Zn6S3TeSe2 (#5)
functional: PBEsol
static relative permittivity: 10.1

Al2Ir3Zr2 (#166)
functional: PBEsol
bulk modulus B: 184 GPa

Rh3NiRu4P4 (#215)
functional: PBEsol
bulk modulus B: 256 GPa

K3Rb2CsTeS2Se3 (#1)
functional: r²SCAN
mean atomic volume: 38.3 Å3/atom

LiKTe (#194)
functional: LDA
Debye temperature ΘD from the average sound velocity: 233.8 K

HfLi2Na2O4 (#12)
functional: PBEsol
mean atomic volume: 11.9 Å3/atom

Mg2Pt4Y3Ca (#5)
functional: PET-OMAD-S (machine-learned potential)
bulk modulus B: 94 GPa

CuTaHf (#107)
functional: HSE06
calculated bandgap energy: 0.00 eV

ZnCdTl2F6 (#123), +1.2% (001) biaxial strain
functional: PBEsol
orientationally averaged electronic relative permittivity εr,∞: 3.372
directionally averaged long-wavelength refractive index: 1.836
birefringence n∥ − n⊥ relative to the optic axis: 0.009
lowest optical-branch frequency at the BZ center (negative for an imaginary mode): -25.71 cm-1

HfNb2Ni6Ga3 (Immm)
functional: PBEsol
mean atomic volume: 13.1 Å3/atom

MAX-phase AlTi2N, ε_[1-100] = +2%, uniaxial
functional: PBEsol
mean density of states in a window of roughly ±0.2 eV centred on EF: 0.470 states/eV per atom
elastic strain energy: 4.491 meV/atom
axial stress under uniaxial loading (tensile positive): 5.587 GPa

SnZrBa2O6 (#225), under 4 GPa pressure
functional: TASK
calculated bandgap energy: 5.70 eV
lab value: BaZr0.5Sn0.5O3 (alloy, Pm-3m) at ambient pressure: band gap 4.2 eV (UV-vis diffuse reflectance at room temperature)

SnHg4S4Te (#160)
functional: optB86b-vdW
remark: doubtful: it includes the strain energy of another functional's geometry
formation energy from the elements: -0.17 eV per atom

AgCaSrAs (#216), lattice fixed to that of SrCaAgSb
functional: r2SCAN0
calculated bandgap energy: 0.77 eV

Pt2Cu2InSn (I4mm)
functional: HSE06
calculated bandgap energy: 0.00 eV

Zn3Ag2Pt (#123)
functional: r2SCAN+SOC
mean density of states in a window of roughly ±0.2 eV centred on EF: 0.236 states/eV per atom

TlNaSe2S (#8)
functional: r²SCAN
electron effective mass: 0.34 m0

zirconium disulfide (#166)
functional: r2SCAN+D3(BJ)
remark: without LO-TO splitting
maximum zone-center phonon frequency (no LO-TO splitting): 353 cm-1
lab value: ZrS2 (1T trigonal (phase I), P-3m1): highest zone-centre phonon 332.7 cm⁻¹ (powder, Raman scattering)

Zr3HfGe2N2 (#156)
functional: PBEsol
elastic stiffness coefficient c33: 274.4 GPa
elastic stiffness coefficient c44: 125.2 GPa
isotropic Poisson ratio (VRH): 0.282
polycrystalline longitudinal elastic wave velocity vl: 5.833 km s⁻¹
polycrystalline shear wave velocity: 3.214 km s⁻¹
Debye temperature ΘD from the average sound velocity: 429.2 K

Ca2HgCuP2 (P-6m2)
functional: r²SCAN
calculated bandgap energy: 0.00 eV

PF3 (Ama2), at 1 GPa
functional: PBEsol+D3(BJ)
lowest optical-branch frequency at the BZ center (negative for an imaginary mode): 87.81 cm-1

Na3Sr3AsSb2 (P-62m)
functional: PET-OMat-S (machine-learned potential)
formation energy from the elements: -0.84 eV per atom

2H-silver, under +1.5% shear between [11-20] and [0001]
functional: r²SCAN
nearest-neighbor distance averaged over all atoms: 2.886 Å
distance from silver to the closest atom in its first coordination shell: 2.886 Å
largest Ag–ligand distance in the first coordination shell: 2.938 Å

Be2MgSb2 (#164)
functional: PBEsol
lowest optical-branch frequency at the BZ center (negative for an imaginary mode): 44.43 cm-1

MgCdS2 (P3m1), -3% uniaxial strain along [1-100]
functional: PBEsol
lowest optical-branch frequency at the BZ center (negative for an imaginary mode): 57.48 cm-1

3C-silicon carbide
functional: PBEsol
calculated bandgap energy: 1.24 eV
lab value: band gap 2.23 eV (3C, 300 K)

Cu2NiPt (#123)
functional: r²SCAN
mean atomic volume: 12.2 Å3/atom

SnAg2MgTe4 (#82), ε_[100] = +2.4%, uniaxial
functional: MACE-MPA-0 (machine-learned potential)
remark: without LO-TO splitting
maximum zone-center phonon frequency (no LO-TO splitting): 218 cm-1

Ag2Sc3Mg (#123), lattice fixed to that of MgSc3Pd2
functional: PBEsol
remark: without LO-TO splitting
maximum zone-center phonon frequency (no LO-TO splitting): 292 cm-1

ZnCdMg2S4 (#121)
functional: TASK
hole eff. mass (directional harmonic avg.): 0.634 m0

ZnMgSSe (#160), -2.4% (10-10) biaxial strain
functional: DSH
calculated bandgap energy: 3.70 eV

GeSiC3 (#166)
functional: rVV10
lowest optical-branch frequency at the BZ center (negative for an imaginary mode): 109.2 cm-1